First-principles data

Calculations on CoNb4Si [#124] with r²SCAN yield an electron phonon coupling lambda of 0.73, a three lowest branches share of lambda of 14 %, a superconducting temperature of 6.2 K, a superconducting temperature anisotropic of 6.7 K, a superconducting temperature by McMillan's formula of 6.6 K and a superconducting temperature by Allen and Dynes formula of 6.8 K. Experimentally, it has a superconducting temperature of 6 K.
Calculations on Bi2CoMnO6 [C2/c] with r2SCAN+U yield a highest phonon frequency of 629 cm-1, a mean phonon frequency of 309 cm-1, a Debye temperature of the mean phonon frequency of 593 K, a widest phonon gap of 0 cm-1, a zero point energy of 57.5 meV/atom and an isochoric specific heat at 298 K of 0.321 J/(g K).
Calculations on mobile holes (h⁺) in monetite (dibasic calcium phosphate) [#1] with HSE06 + SOC (remark: The holes are so heavy that they may hop rather than move in bands, which the calculation assumes) yield a Seebeck coefficient at 600 K (doping 1e+18 per cm³) of 782 μV/K, a Seebeck coefficient at 600 K (doping 1e+19 per cm³) of 584 μV/K, a Seebeck coefficient at 600 K (doping 1e+20 per cm³) of 385 μV/K and a Seebeck coefficient at 600 K (doping 1e+21 per cm³) of 182 μV/K.
With r2SCAN+rVV10 and HSE06, we obtain for AgO2F [#63] a highest polar longitudinal frequency of 1418 cm-1.
Calculations on PtSr4O6 [#167] (600 K) with r²SCAN yield a cubic forces at classical thermal displacements percent of harmonic of 23, a four phonon percent of heat carrying phonons scattering of 10 and a tunnelling percent of conductivity of 23.
With HSE06 + SOC, we obtain for free carriers (electrons) in SnMg2F6 [#162] a Seebeck coefficient at 600 K (doping 1e+18 per cm³) of -660 μV/K, a Seebeck coefficient at 600 K (doping 1e+19 per cm³) of -464 μV/K, a Seebeck coefficient at 600 K (doping 1e+20 per cm³) of -279 μV/K and a Seebeck coefficient at 600 K (doping 1e+21 per cm³) of -124 μV/K.
With r²SCAN, we obtain for Nd2CuO4-type PdLa2O4 (remark: has imaginary modes) a most imaginary phonon frequency of -184 cm-1.
With r2SCAN + SOC, we obtain for IrSiS [#14] (remark: The undoped crystal's own electrons and holes change the coefficient by 10 μV/K or more up to 10¹⁸ per cm³ at 900 K, and the second set's often at heavier doping and lower temperature too. Those values hang on the gap, and on giving electrons and holes the same relaxation time. r2SCAN usually makes a gap too narrow. HSE06 gives these bands a gap of 1.75 eV) a undoped conductivity over relaxation time (best conducting, 600 K) of 8.2e-05 ×10¹⁸ per Ω m s, a undoped conductivity over relaxation time (best conducting, 900 K) of 0.0096 ×10¹⁸ per Ω m s, a undoped conductivity over relaxation time (second, 600 K) of 6.6e-05 ×10¹⁸ per Ω m s, a undoped conductivity over relaxation time (second, 900 K) of 0.0066 ×10¹⁸ per Ω m s, a undoped conductivity over relaxation time (third, 600 K) of 6e-05 ×10¹⁸ per Ω m s and a undoped conductivity over relaxation time (third, 900 K) of 0.0058 ×10¹⁸ per Ω m s.